Calculated properties

Crystal; Symmetry; Case; Theory; Remark; Result; experiment
ordered ZnS0.2Se0.8; R3m, no. 160; (11-20) surface, slab thickness = 8.0 Å; PET-OMat-S (machine-learned potential); -; surface energy 0.30 J/m2; -
CrSBr; Pmmn, no. 59; sheet, number of layers: 1; rVV10; -; cleavage energy 0.31 J/m2; -
Ta2Pt2SSe7; Pm; -; MS2; doubtful: it includes the strain energy of another functional's geometry; formation energy -0.52 eV/atom; -
ordered In0.5Ga0.5Se; -; sheet, in-plane strain εxx = εyy = +2%; HSE06@PBE; -; electron affinity 4.15 eV; -
MoTiSi4; P2/c, no. 13; (001) surface, slab thickness = 5.9 Å; r²SCAN; -; density of states within about 0.2 eV of the Fermi level 0.511 states/eV per atom; -
beta-BaZn2As2; I4/mmm; neutral As vacancy, 25-atom cell, from the pure elements; PBEsol; -; formation energy 1.89 eV; -
ordered Ga0.25Al0.75P0.25Sb0.75; Cm, no. 8; (010) surface, slab thickness = 4.2 Å; PBEsol; -; surface energy 0.53 J/m2; -
Au2Sc; I4/mmm, no. 139; (100) surface, slab thickness = 8.8 Å; r²SCAN; doubtful: it includes the strain energy of another functional's geometry; surface energy 1.71 J/m2; -
MoV2TiO10; P4, no. 75; chlorine substituting for oxygen (next to 1 Ti), 1/20 substitution; HSEsol; doubtful: the moment doesn't fit the electron count, so bands are partly filled on this k-mesh; "calculated widest gap near the Fermi level 1.896 eV; calculated gap between filled and empty levels 0.000 eV; net spin moment of the cell 0.500 μB; largest spin moment on one atom 0.134 μB"; -
LaAu; Pm-3m; (110) surface, 10.5 Å film; RPBE; -; calculated band gap 0.00 eV; -
ordered Ga0.75Al0.25P0.75Sb0.25; Pmm2, no. 25; -; SCAN; doubtful; mean electron effective mass 0.18 m_e; -
Si3N4; -; (0001) film, about 7 Å thick, with P for the outermost N; HSE06@PBE; -; electron affinity 3.93 eV; -
CuZr2Sb3; P-4m2; -; LDA; -; density of states within about 0.4 eV of the Fermi level 0.570 states/eV per atom; -
BiSbTe3; P2/m; -; LDA (VWN); doubtful: it includes the strain energy of another functional's geometry; energy of mixing from Bi2Te3 and Sb2Te3 in the R-3m structure 1.687 meV/atom; -
In2AlAs3; I-4m2; Hg substituting for Al, 1 in 5; PET-MAD-S 1.6 (machine-learned potential); -; substitution energy 1.61 eV; -
MgZnO2; P3m1; (11-20) surface, 6.6 Å film; PBE; -; calculated band gap 2.20 eV; Mg0.5Zn0.5O (alloy): band gap = 4.5 eV (film)
Zn2PI; P3m1; -; PBEsol; doubtful; "mean electronic relative permittivity 7.496; long-wavelength refractive index (mean over directions) 2.738"; -
Ba3CaRu2O9; P-3m1; neutral Ba vacancy (site 1 of 2), 30-atom cell, from the pure elements; PBE; doubtful: it includes the strain energy of another functional's geometry; formation energy 6.01 eV; -
MoW2S5Se; Cm, no. 8; sheet, thickness of 2 layers; HSE06@PBE; doubtful; electron affinity 3.82 eV; -
GeSb2Te4; R3m; sheet, 2 layers; optB86b-vdW; -; calculated band gap 0.00 eV; -
Bi4SSeTe4; C2/m; -; PET-OMAD-S+D3(BJ) (machine-learned potential); -; bulk modulus 44 GPa; -
otavite (CdCO3); R-3c, no. 167; -; PET-OMat-S (machine-learned potential); -; volume 12.1 Å³/atom; volume = 11.39 Å³/atom (diffraction)
ordered Ge0.5Si0.5O2; P21/c, no. 14; (010) surface, slab thickness = 4.3 Å; HSE06@PBE; -; electron affinity 5.03 eV; -
In2TeSe; Cm; sheet, 1 layer; PET-MAD-S 1.6+D3(BJ) (machine-learned potential); -; cleavage energy 0.29 J/m2; -